Q: What does r2SCAN meta-GGA give for CaMn$_4$Sn$_2$ in P4$_2$/mnm, No. 136?
A: The highest magnetic moment on any atom is 3.93 μB, the J$_s$ is 0.00 T, the magnitude of the spin polarization at the Fermi level is 0.0 % and the min(E$_{non}$-FM) − E$_{FM}$ is -104 meV per magnetic atom.

Q: What does DFT (PBE) give for SrFe2O6 in P-31m?
A: The highest magnetic moment on any atom is 2.04 μB, the J$_s$ is 0.00 T and the min(E$_{non}$-FM) − E$_{FM}$ is -157 meV per magnetic atom.

Task: estimate the r2SCAN meta-GGA result for La$_2$Cu$_2$O$_5$ in P2/c, No. 13.
Answer: highest magnetic moment on any atom 0.47 μB and J$_s$ 0.00 T

Task: estimate the r2SCAN meta-GGA result for Li$_2$Mn$_3$Te$_2$O$_{12}$ in R$\bar{3}$, No. 148.
Answer: highest magnetic moment on any atom 4.20 μB, J$_s$ 0.00 T and min(E$_{non}$-FM) − E$_{FM}$ -11 meV per magnetic atom

Q: What does r2SCAN meta-GGA give for rhombohedral La2NiMnO6 in R-3?
A: The highest magnetic moment on any atom is 2.63 μB, the J$_s$ is 0.50 T and the min(E$_{non}$-FM) − E$_{FM}$ is 25 meV per magnetic atom.
As measured, La2NiMnO6 (P21/c) has a saturation moment per atom of 0.439 μB (polycrystal, 5 K, magnetization up to 5 T). As measured, La2NiMnO6 (double perovskite) has an ordered moment of 3 μB (ceramic, for Mn, neutron diffraction).

Task: estimate the r2SCAN+rVV10 result for VCl4 in P2/m.
Answer: highest magnetic moment on any atom 0.96 μB, J$_s$ 0.00 T and min(E$_{non}$-FM) − E$_{FM}$ -2 meV per magnetic atom

Q: What does r2SCAN+rVV10 give for TlVBr$_3$ in P6$_3$/mmc, No. 194?
A: The highest magnetic moment on any atom is 2.46 μB, the J$_s$ is 0.00 T and the min(E$_{non}$-FM) − E$_{FM}$ is -133 meV per magnetic atom.

Q: What does r2SCAN meta-GGA give for Na5Ag2F8 in Immm (remark: the magnetic order is undecided)?
A: The highest magnetic moment on any atom is 0.41 μB, the J$_s$ is 0.06 T and the magnitude of the spin polarization at the Fermi level is 65 %.

Task: estimate the r2SCAN meta-GGA result for U$_3$Pt$_7$ in I4/mmm, No. 139.
Answer: highest magnetic moment on any atom 1.93 μB, J$_s$ 0.00 T, magnitude of the spin polarization at the Fermi level 0.0 % and min(E$_{non}$-FM) − E$_{FM}$ -36 meV per magnetic atom

Task: estimate the r2SCAN meta-GGA result for Bi2Mn2Te5 in P-3m1.
Answer: highest magnetic moment on any atom 4.47 μB, J$_s$ 0.00 T and min(E$_{non}$-FM) − E$_{FM}$ -15 meV per magnetic atom

Q: What does r2SCAN+U give for CsKMnFe4O9 in Cmcm?
A: The highest magnetic moment on any atom is 3.97 μB, the J$_s$ is 0.00 T and the min(E$_{non}$-FM) − E$_{FM}$ is -182 meV per magnetic atom.

Q: What does r2SCAN+U give for LiCoFeF6 in P312?
A: The highest magnetic moment on any atom is 4.09 μB, the J$_s$ is 0.76 T and the min(E$_{non}$-FM) − E$_{FM}$ is -12 meV per magnetic atom.